Computed values

With PET-OMat-S (machine-learned potential), we obtain for ordered MgTe0.5Se0.5 (P-6m2, hexagonal) a modulus of rigidity (Hill average) of 23.38 GPa, a VRH Young's modulus of 61.01 GPa, a single-crystal elastic constant C11 of 88.38 GPa, a single-crystal elastic constant C12 of 36.45 GPa, a single-crystal elastic constant C13 of 28.18 GPa and a single-crystal elastic constant C33 of 107.3 GPa. Calculations on VMoSe4 (P21/m) (on the lattice of WMoSe4) with PBE+D3(BJ) yield a net spin moment of 0.13 Bohr magnetons per atom. With r²SCAN, we obtain for 4H-SiC (P63mc) (started as P63mc (form 1)) (remark: doubtful: it includes the strain energy of another functional's geometry) a ΔHf of -0.36 eV atom⁻¹. Experimentally, it has a formation enthalpy of -66.6 kJ/mol, or -0.345 eV/atom (4H). Calculations on Sr2SnNbO6 (Pmm2, orthorhombic) with GGA-PBEsol yield a calculated energy gap of 0.00 eV. Calculations on ZrFe6Si6 (Cmmm) (+2.25% uniaxial strain along [1-100], other dimensions held) with GGA-PBEsol (remark: doubtful) yield a net spin moment of 0.00 Bohr magnetons per atom. With RPBE, we obtain for NbW2Si6 (C222, orthorhombic) a density of states within about 0.2 eV of the Fermi energy of 0.252 states/eV per atom. Calculations on Ag5HgVO6 (P-31c) with PBE+U yield a lattice parameter a of 5.911 angstrom and a c-axis lattice parameter of 12.31 angstrom. Calculations on Cu2TaNbO6 (R32) with GGA-PBE yield an effective mass of electrons of 0.57 m_e. With PET-OMAD-S (machine-learned potential), we obtain for a 2D form of Sc2Ge2Se5 (+1% biaxial strain in its plane) an elastic strain energy of 1.304 meV atom⁻¹ and a mean in-plane stress (σxx + σyy)/2 (negative in compression) of 1.419 N/m. Calculations on wolframite NiWO4 (-1.5% biaxial strain in the (001) plane) with r²SCAN yield a longest Ni–neighbour distance in the first coordination sphere of 2.031 angstrom and an ε⊥ (normal to the (001) plane) of 1.155 %. With GGA-PBEsol, we obtain for cubic K2TeCl6 a mh* (harmonic average over directions) of 1.742 m_e. With LDA, we obtain for ordered InTe0.5S0.5 (R-3m, rhombohedral) a calculated energy gap of 0.00 eV. Calculations on ordered Sb2S1.5Se1.5 (Pmc21, orthorhombic) (+3.6% uniaxial strain along [001]) with HSE06@PBE (remark: doubtful: the step to a band edge, which was taken from another method's bands, may not hold here) yield a calculated direct gap Eg,dir of 1.401 eV. In experiments on Sb2S1.5Se1.5 (alloy, Pnma), the band gap is 1.33 eV (nanostructure, optical absorption). With GGA-PBEsol, we obtain for ScNi2 (Fd-3m, cubic) a lattice parameter a of 6.813 angstrom, a ρ of 6.820 g/cm³, an average nearest-neighbor distance ⟨dNN⟩ of 2.547 angstrom, a minimum first-shell distance around Sc of 2.824 angstrom and a longest Sc–neighbour distance in the first coordination sphere of 2.950 angstrom. In experiments on ScNi2 (Fd-3m), a = 6.926 Å (C15 Cu2Mg type). Calculations on hcp Mg (P63/mmc) (+3% biaxial strain in the (10-10) plane, other dimensions held) with MEAM (force field) yield an elastic strain energy of 10.40 meV atom⁻¹ and an avg. in-plane stress (+ = tension) of 2.221 GPa. With GGA-PBE, we obtain for Sn4C3Ge (P-43m, cubic) a minimum optical phonon frequency ω_min at the Γ point (imaginary modes negative) of 90.31 cm⁻¹.